Calculated properties

Formula  Symmetry  Case  Functional  Remark  Result  lab value
V2Pt3Zn  P4/mmm  -  PBEsol  -  D(E) averaged from about 0.4 eV below to about 0.4 eV above E_F 0.661 states/eV per atom  -
Fr2Rb2Cu3AgTe4  Cm  -  r²SCAN+rVV10  -  m_h* (harmonic average over directions) 0.207 m0; alloy formation enthalpy from the P-3m1 parent compounds FrRbAg2Te2 and FrRbCu2Te2 10.69 meV/atom  -
Ni2Ag3  R-3m  -  TM  doubtful: it includes the strain energy of another functional's geometry  E_form 0.25 eV atom⁻¹  -
BaPdAlGa  R3m  fixed BaPdZnGa cell  r²SCAN+SOC  -  D(E) averaged from about 0.2 eV below to about 0.2 eV above E_F 0.686 states/eV per atom; average Fermi velocity 3.831 10⁵ m/s  -
chalcopyrite copper aluminium disulphide  I-42d  ε_[001] = +3%, uniaxial  r²SCAN+D3(BJ)  -  atomic volume 18.2 A^3/atom  unstrained CuAlS2 (I-42d): volume = 18.38 Å³/atom (diffraction)
Ba4SrO5  I4/m  -  r²SCAN+D4  -  wavenumber of the lowest-lying optical phonon at the Brillouin zone centre (negative if imaginary) 75.90 cm^-1; mean high-frequency relative permittivity 3.836; static refractive index n(0) averaged over directions 1.959; birefringence n_∥ − n_⊥ relative to the optic axis 0.004  -
TiVAlN  P-6m2  -  r2SCAN  -  D(E) averaged from about 0.2 eV below to about 0.2 eV above E_F 0.622 states/eV per atom  -
ZrFe4Au  F-43m  -0.5% biaxial strain in the (001) plane  HISS  -  D(E) averaged from about 0.2 eV below to about 0.2 eV above E_F 0.399 states/eV per atom; spin polarisation in the vicinity of the Fermi level 17.83 %; largest local magnetic moment (spin contribution) 3.109 μ_B; E_strained − E_unstrained 0.328 meV/atom; average in-plane stress (tensile positive) -0.947 GPa  -
CdSnTe2  R-3m  fixed PbSnTe2 cell  LDA  -  D(E) averaged from about 0.2 eV below to about 0.2 eV above E_F 0.186 states/eV per atom  -
ScTiN  P3m1  fixed ScZrN cell  PBEsol  -  mean nearest-neighbour (NN) spacing 2.167 Å; average Ti-site bond length (3 nearest neighbors) 2.129 Å  -
Be5S4Te  I-4m2  -  LDA  -  effective mass of electrons 0.39 m0  -
SnGe3Si2N8  R3m  -  AK13  -  m_h* (harmonic average over directions) 0.849 m0  -